Computed values

With r2SCAN, we obtain for ZnWN2 (space group P6_3/mmc) an elastic shear modulus of 126 GPa and a tensile modulus of 330 GPa.

With HSE06 with spin-orbit coupling, we obtain for Ca4SbAsO (space group I4mm) a HSE06 spin-splitting energy ΔE at the CBM of 0.000 meV, a HSE06 band-gap energy (SOC included) of 1.63 eV, a HSE06 spin splitting at the valence band maximum of 0.000 meV, a HSE06 valence-band split-off energy of 0.443 eV, a VBM k-linear spin-splitting strength (HSE06+SOC) of 0.00 eV Å and a CBM k-linear spin-splitting strength (HSE06+SOC) of 0.00 eV Å.

Calculations on SbSiTe3 (space group R-3) (gap: HSE06, wavelength: 589, thickness: 500) with an independent-particle absorption spectrum with spin-orbit coupling (r2SCAN, with HSE06's shift) yield a calculated blueshift of the optical absorption onset from the electronic band gap, spin–orbit effects included of 0.17 eV, an index of refraction at λ = 589 nm with spin–orbit interaction of 4.36 and a SOC-included refractive-index anisotropy Δn at 589 nm of 0.118.

With r2SCAN+rVV10, we obtain for Ba2Cu2ThS5 (space group C2/m) a calculated bandgap energy of 1.0 eV. Experimentally, Ba2Cu2ThS5 (C2/m) has a band gap of 1.86 eV (single crystal, single-crystal optical measurement).

With r2SCAN+U, we obtain for CsFeF3 (space group C2/c) a mean atomic volume of 16 Å3/atom. Experimentally, CsFeF3 (P63/mmc) has a volume of 16.31 Å³/atom (diffraction).

Calculations on Ca6N3IBr2 (space group P-3m1) with r2SCAN yield an elastic shear modulus of 39 GPa and a tensile modulus of 96 GPa.

Calculations on the (100) surface of Pm3Nb2N6 (space group I4/mmm) with r2SCAN yield a γ_surf of 1.4 J/m^2.

Calculations on sillenite Bi12SiO20(211) surface with r2SCAN yield a γ_surf of 0.6 J/m^2.

With r2SCAN, we obtain for MnOs (space group P-6m2) a net magnetization of 0.0 μB/atom.

Calculations on Pd8Te (space group I4/mmm) with r2SCAN yield a resistivity–MFP product of 10.4 10⁻¹⁶ Ω m², a product of bulk resistivity and mean free path along the most favourable axis of 9.4 10⁻¹⁶ Ω m², a highest ρλ among the transport axes of 10.9 10⁻¹⁶ Ω m² and a spin polarization P of the electric current (P < 0 for minority spin) of 0.00 %.

Calculations on Gd2InSbO7(011) surface (space group Imma) with r2SCAN yield a γ_surf of 1.1 J/m^2.

Calculations on alpha-AlAsO4(01-11) surface with r2SCAN yield a γ_surf of 1.0 J/m^2.

Calculations on La4RhO7 (space group C2/m) with r2SCAN yield an E_f of -3.2 eV per atom.

With r2SCAN, we obtain for TmPd2Si(111) surface (space group Pnma) an E_vac − EF of 3.9 eV.

Calculations on Ni2MnGa (space group I4/mmm) with r2SCAN+rVV10 yield a density of 8.48 g/cc, an energy above the lowest-energy combination of other phases of -39 meV/atom, an atomisation energy per atom of 4.48 eV per atom and a DOS at EF of 0.35 per eV per atom. Experiment gives Ni2MnGa (cubic austenite, Fm-3m) a density of 8.1 g/cm³ (single crystal, composition close to stoichiometric).

Calculations on SrTiGeO5 (space group P21/c) with HSE06 yield a calculated Eg^dir of 4.72 eV.